PBE run on cubic Si3Ge5 in P-43m finished: atomic volume = 22.5 Å³ per atom
WC run on delafossite AgAlO2 in R-3m finished: atomic volume = 11.1 Å³ per atom [expt.: AgAlO2 (P63/mmc): volume 11.09 Å³/atom (diffraction)]
PBEsol run on YScGa2O6 in R3 finished: atomic volume = 11.2 Å³ per atom
SevenNet-0 (machine-learned potential) run on trigonal CdZn5S5O in P3m1 finished: atomic volume = 19.8 Å³ per atom
PET-MAD-S 1.6 (machine-learned potential) run on trigonal Pb3STe2 in P-3m1 finished: atomic volume = 32.1 Å³ per atom
rev-vdW-DF2 run on HfZrSe2Te2 in P2/m finished: atomic volume = 27.7 Å³ per atom
PBE+U+D3(BJ) run on monoclinic Mg3Zn2HgO6 in C2 finished: atomic volume = 12.8 Å³ per atom
PBE run on tetragonal SnSi4C5 in I-4m2 finished: atomic volume = 11.5 Å³ per atom
SevenNet-l3i5+D3(BJ) (machine-learned potential) run on triclinic Mg6CdHgZn4O12 in P1 finished: atomic volume = 12.8 Å³ per atom
rigid-ion Morse (force field) run on SnGeSi6O16 in C2 finished: atomic volume = 14.8 Å³ per atom
MS2 run on tetragonal Hf2CN in P4/mmm finished: atomic volume = 11.8 Å³ per atom
PET-OMat-S (machine-learned potential) run on orthorhombic PtGe finished: atomic volume = 16.8 Å³ per atom [expt.: volume 16.08 Å³/atom (diffraction)]
GFN1-xTB (tight binding) run on monoclinic SiSn in C2/m finished: atomic volume = 27.4 Å³ per atom
r2SCAN run on cubic Al3BN4 in P-43m finished: atomic volume = 9.2 Å³ per atom
SevenNet-0 (machine-learned potential) run on triclinic Sc8AlGaN10 in P-1 finished: atomic volume = 11.0 Å³ per atom
PBEsol run on GaAlSb2 in Cm (remark: doubtful: the cells may differ in a second way, such as a distortion that only some of them made, so their differences needn't come from the stated change) finished: atomic volume = 22.5 Å³ per atom